## ordered Mg0.5Zn0.5O [Pmmn, orthorhombic], P = 12 GPa
r2SCAN results
first-shell Zn bond distance (max.): 2.112 Å
volume strain εV: -5.697 %

## ZrTi2CuO [I4/mcm, tetragonal]
LDA results
remark: doubtful: it includes the strain energy of another functional's geometry
formation energy per atom: -1.33 eV atom⁻¹

## Sc4HfRu [P4/mmm]
PET-MAD-S 1.6 (machine-learned potential) results
remark: without LO-TO splitting
highest optical phonon frequency at Γ: 276 1/cm

## Ca3PCl3 [Cmmm, orthorhombic]
WC results
volume: 25.5 A^3/atom
measured: Ca3PCl3 (Pm-3m): volume 26.22 Å³/atom (diffraction)